First-principles data

With r2SCAN meta-GGA, we obtain for Ga8Zn4Ni12C (#65) (NSP calculation) a volumetric mass density of 7.52 g/cm3, an E_coh of 3.85 eV per atom and an electronic DOS g(E_F) of 0.442 per eV per atom.
Calculations on Zr2CO (R-3m) with r2SCAN meta-GGA yield a cell volume per atom of 12.6 Å3/atom.
Calculations on a (0001)-oriented surface of Ti8Ge3N6 (#187) with r2SCAN meta-GGA (remark: on (0001), next to Ge) yield a DFT-r2SCAN reaction barrier for H2O dissociation starting from the free molecule and clean surface of 0.44 eV, a ΔE‡_diss(H2O*, r²SCAN) of 0.56 eV, a H2O dissociation TS energy (r2SCAN) of 0.44 eV and a final-state energy for H2O dissociation onto adjacent sites (r2SCAN) of -0.48 eV.
With optB86b-vdW, we obtain for B2S3 (boron trisulfide) (#12) a cell volume per atom of 18.0 Å3/atom. As measured, B2S3 (P21/c) has a volume of 20.04 Å³/atom (diffraction).
With r2SCAN+rVV10, we obtain for TlIn2Ga2O10As (#148) a net magnetization of 0.00 μ_B/atom.
Calculations on a (310)-oriented surface of NiBaP (#64) (NSP calculation) with r2SCAN meta-GGA yield a specific surface energy of 0.80 J m⁻².
Calculations on GaIn3N4 (#186) with r2SCAN+rVV10 yield a computed band gap of 0.41 eV.
Calculations on RuAlLa2O6 (#14) with r2SCAN meta-GGA yield a shear modulus G of 78 GPa and a Young's modulus of 205 GPa.
With the study of adsorption in HSE06 (starting from r2SCAN's structures), we obtain for the (101) surface of Bi2WO6 (P212121) (slab: large) an OH adsorption energy (HSE06) of 1.59 eV.
Calculations on AlRbP2 (#19) with r2SCAN meta-GGA yield a volumetric mass density of 2.75 g/cm3, an energy above the convex hull of competing phases of 37 meV/atom and an E_coh of 3.42 eV per atom.
Calculations on Ga2Ru5La2 (#166) with r2SCAN meta-GGA yield a formation energy per atom of -0.30 eV per atom.
With r2SCAN+U, we obtain for Ni2Zr7O16 (I41/amd) a net magnetization of 0.00 μ_B/atom.
Calculations on a (11-23)-oriented surface of ZnHf (#166) with r2SCAN meta-GGA yield a specific surface energy of 1.97 J m⁻².
With r2SCAN meta-GGA, we obtain for Zn2Hg5CaS8 (#111) a formation energy per atom of -0.63 eV per atom.
With r2SCAN+U, we obtain for Mo3Ni2Na2O12 (#19) a shear modulus G of 36 GPa and a Young's modulus of 90 GPa.
Calculations on AgGaO2 (silver gallate) (#33) with DD-r2SCANH with spin-orbit coupling yield a computed band gap of 2.44 eV. In the lab, it shows a band gap of 2.18 eV (β, cristobalite structure).
Calculations on Ru4HgK3O12 (#146) with r2SCAN meta-GGA yield a volumetric mass density of 5.27 g/cm3, an E_coh of 4.34 eV per atom and an electronic DOS g(E_F) of 0.20 per eV per atom.
With r2SCAN+rVV10, we obtain for a (11-20)-oriented surface of HfCsTe2 (#166) a specific surface energy of 0.30 J m⁻².
Calculations on a (30-34)-oriented surface of Sn3Mg3Sc2 (#193) with r2SCAN meta-GGA yield a specific surface energy of 0.87 J m⁻².
Calculations on a (01-15)-oriented surface of Ta2LaO6 (#155) with r2SCAN meta-GGA yield a specific surface energy of 1.22 J m⁻².
Calculations on Hg3Y4F18 (#217) with HSE06 hybrid DFT yield a computed E_g (direct) of 5.01 eV.
Calculations on AlSi12C12NH (P-3m1) with r2SCAN+rVV10 yield a computed band gap of 0.36 eV.
Calculations on the (112) surface of LaAlSi (I41md) with r2SCAN meta-GGA (remark: on the Si side of (112), nearest to La and Si) yield a DFT-r2SCAN reaction barrier for H2 dissociation starting from the free molecule and clean surface of 0.06 eV, a ΔE‡_diss(H2*, r²SCAN) of 0.21 eV and a H2 dissociation TS energy (r2SCAN) of 0.06 eV.
With r2SCAN+D4, we obtain for Hf4Sc4Ge7Se21 (#143) an exfoliation energy normalised by in-plane area of 35.6 meV Å⁻² and an exfoliation energy without dispersion correction of 23.5 meV Å⁻².
Calculations on NaKSi2O5 (#2) with r2SCAN+rVV10 yield a B_0 of 35 GPa.
With r2SCAN+rVV10, we obtain for K28H26O (#8) a volumetric mass density of 1.52 g/cm3, an energy above the convex hull of competing phases of 14 meV/atom and an E_coh of 1.97 eV per atom.
With r2SCAN+rVV10, we obtain for a (100)-oriented surface of Al2CdSiAs4 (#82) a specific surface energy of 0.94 J m⁻².
With r2SCAN meta-GGA, we obtain for Mg2Ba8Li6NF23 (#59) a cell volume per atom of 13.0 Å3/atom.
Calculations on SrPtSb (P-6m2) with r2SCAN meta-GGA yield a net magnetization of 0.00 μ_B/atom.
With r2SCAN+rVV10, we obtain for AcNaTe2 (#166) a volumetric mass density of 5.78 g/cm3 and an E_coh of 4.15 eV per atom.
With r2SCAN meta-GGA, we obtain for BiAlRu3Ti3 (#119) a B_0 of 63 GPa.
Calculations on SbSiN (#29) with r2SCAN meta-GGA yield a net magnetization of 0.00 μ_B/atom.